Simulation summary

* MnFeGa in P63/mmc: DFT (r2SCAN) calculated bandgap energy 0.00 eV
* KInF4 (potassium indium fluoride) in Cmcm, no. 63: hybrid DFT (HSE06) calculated bandgap energy 6.68 eV
* δ-Y2S3 in P21/m: hybrid DFT (HSE06) calculated bandgap energy 2.35 eV [lab value: band gap = 2.58 eV (monoclinic)]
* LiSCN in Pnma: hybrid DFT (HSE06) calculated bandgap energy 4.57 eV
* Ca3N2 in P-3m1: hybrid DFT (HSE06) calculated bandgap energy 2.82 eV [lab value: Ca3N2 (α, anti-bixbyite, Ia-3): band gap = 1.55 eV]
* MgMoN2 in P63/mmc: hybrid DFT (HSE06) calculated bandgap energy 1.22 eV
* ZnKAsO4 in I-4, no. 82: DFT (r2SCAN) calculated bandgap energy 3.91 eV
* AgPbF6 in P-1: DFT (r2SCAN) calculated bandgap energy 0.82 eV
* proustite Ag3AsS3: hybrid DFT (HSE06) calculated bandgap energy 2.08 eV [lab value: optical gap = 2.01 eV (with the transitions taken as indirect, at an unstated temperature, from a Tauc plot)]
* ScGaO3 (scandium gallium oxide) in P63/mmc, no. 194: hybrid DFT (HSE06) calculated bandgap energy 4.71 eV
* FeAlO3 (iron aluminum oxide) in R3c, no. 161: hybrid DFT (HSE06) calculated bandgap energy 3.85 eV
* chalcopyrite ZnSiAs2: hybrid DFT (HSE06) calculated bandgap energy 1.79 eV [lab value: band gap = 1.7 eV (chalcopyrite, 298 K)]